According to r2SCAN, Ag2 Na1 Sb1 Te4 (I-42m) (remark: doubtful: it includes the strain energy of another functional's geometry) has a formation energy of -0.2 eV/atom.
According to PBEsol, Nb2CN (R-3m) has a density of states within about 0.4 eV of the Fermi level of 0.327 states/eV per atom.
According to TASK, Al2 As3 Ga1 (I-4m2) (+1% uniaxial strain parallel to [001]) (remark: doubtful) has a mean electron effective mass of 0.19 m_e.
At the r2SCAN level, HfTi2TaSi8 (Pm) shows a volume of 15 Å³/atom.
According to LAK, Ge3Si3N8 (C2) (+2% biaxial strain in the (010) plane) has a mean electron effective mass of 0.34 m_e.
At the PBEsol level, Fe2 Mn1 Ni9 (P4/mmm) ((001) in-plane biaxial strain of +1%) shows a net magnetic moment of 1.2 μB/atom.
At the PBE level, Ge6 Si1 Sn5 (P31m) ((0001) in-plane biaxial strain of +1%) shows a lattice constant a of 7.537 Å, a lattice constant c of 7.048 Å, a density of 5.064 g/cm³, a mean distance to the nearest neighbour of 2.589 Å, a shortest distance from Sn to its first shell of neighbours of 2.674 Å and a longest distance from Sn to its first shell of neighbours of 2.735 Å.
At the SevenNet-l3i5 (machine-learned potential) level, Ag1 Cu1 Ge1 S3 (Cm) shows a volume of 21 Å³/atom.
At the PBE+D3(BJ) level, Mo1 S4 Se2 W2 (Cm) shows a lattice constant a of 12.54 Å, a lattice constant b of 3.199 Å, a lattice constant c of 9.581 Å, a density of 7.569 g/cm³, a mean distance to the nearest neighbour of 2.429 Å and a β of the conventional cell of 121.1 °.
According to r2SCAN, CuBi (P63/mmc) has a volume of 21 Å³/atom.
At the HSE06 level, cubic cesium lead fluoride (Pm-3m) (-0.75% uniaxial strain parallel to [001]) shows a computed band gap of 3.7 eV.
At the MACE-MPA-0 (machine-learned potential) level, Ge1 Si1 W1 (P3212) (uniaxially strained by +1.5% along [0001], zero transverse strain) shows an energy relative to the unstrained cell of 3.603 meV/atom and a uniaxial stress, positive in tension of 5.233 GPa.
According to HSEsol, wolframite-type scandium niobate ((001) in-plane biaxial strain of -1%) has a computed band gap of 5.0 eV. In the lab, unstrained ScNbO4 (monoclinic wolframite-type, P2/c) shows a band gap of 4.8 eV (powder, UV-vis diffuse reflectance).
According to HSE06, zinc-blende indium phosphide (F-43m) has a computed smallest direct gap of 1.046 eV. As measured, InP (F-43m) has a band gap of 1.35 eV (sphalerite, at Γ).
According to r2SCAN, cubic antiperovskite Ba3NAs (+0.5% uniaxial strain parallel to [111]) has a lattice constant a of 5.417 Å, a density of 5.233 g/cm³, a mean distance to the nearest neighbour of 2.931 Å, a shortest distance from As to its first shell of neighbours of 3.822 Å, a longest distance from As to its first shell of neighbours of 3.839 Å and a mean transverse strain of -0.130 %.
At the HSE06@PBE level, Ge1 La1 O8 Si1 Ta1 (I-4m2) ((100) in-plane biaxial strain of +0.75%) shows a computed band gap of 4.9 eV.